Computed values

WMoO6 (space group Amm2)
functional: rev-vdW-DF2
average volume per atom: 12.7 Å³ per atom

CaN2 (calcium pernitride) (space group I4/mmm, #139)
functional: PBE+D3
average volume per atom: 12.8 Å³ per atom

As1 O6 Pb1 Sb1 (space group P312, #149)
functional: MACE-MPA-0 (machine-learned potential)
average volume per atom: 14.3 Å³ per atom

As1 Cd2 P1 Se6 (space group R3, #146)
functional: r2SCAN+D3(BJ)
average volume per atom: 25.3 Å³ per atom

B11 ZrAg
functional: DFT-PBEsol
average volume per atom: 19.4 Å³ per atom
lab value: volume 19.85 Å³/atom (diffraction)

hcp rhenium (space group P6_3/mmc, #194)
functional: PET-MAD-S 1.6 (machine-learned potential)
average volume per atom: 14.7 Å³ per atom
lab value: volume 14.71 Å³/atom (diffraction)

vacancy-ordered double perovskite cesium chlorostannate
functional: DFT-PBEsol
average volume per atom: 30.8 Å³ per atom
lab value: volume 30.78 Å³/atom (diffraction)

Mo1 Ta1 (space group Cmmm, #65)
functional: SevenNet-0 (machine-learned potential)
average volume per atom: 17.0 Å³ per atom